Simulation summary

Calculations on SbF₃ (antimony trifluoride) in R3m, #160 with r2SCAN+rVV10 yield a volume per atom of 16 Å^3/atom. In the lab, SbF3 (Ama2) shows a volume of 16.76 Å³/atom (diffraction). With PBE, we obtain for Hf₃CdC (hafnium cadmium carbide) in Pm3̄m, #221 a volume per atom of 18 Å^3/atom. With r2SCAN, we obtain for AgYTe₂ (silver yttrium telluride) in P4̄2₁m, #113 a volume per atom of 30 Å^3/atom. With HSE06, we obtain for the Ba-Sn compound Ba₂Sn in Fm3̄m, #225 a volume per atom of 50 Å^3/atom. With r2SCAN+rVV10, we obtain for ordered Cs₀.₅Rb₀.₅Au in R3̄m, #166 a volume per atom of 43 Å^3/atom. Calculations on AgSn₂SbTe₄ in Cmmm, #65 with r2SCAN+rVV10 yield a volume per atom of 30 Å^3/atom. Calculations on AgAsS₂ in Cc, #9 with r2SCAN yield a volume per atom of 21 Å^3/atom. When AgAsS2 (R-3) is measured, the volume is 21.44 Å³/atom (diffraction). Calculations on ZrMoGe (zirconium molybdenum germanide) in I4/mmm, #139 with r2SCAN yield a volume per atom of 18 Å^3/atom. With r2SCAN, we obtain for KLiWO₄ (lithium potassium tungstate) in Cc, #9 a volume per atom of 17 Å^3/atom. Calculations on AlSiP4 in P21/c with r2SCAN yield a volume per atom of 17 Å^3/atom. Calculations on Tl₂CdSnSe₄ (thallium cadmium tin selenide) in I4̄2m, #121 with r2SCAN yield a volume per atom of 29 Å^3/atom. Calculations on delafossite LuAgO2 in R-3m with r2SCAN yield a volume per atom of 16 Å^3/atom.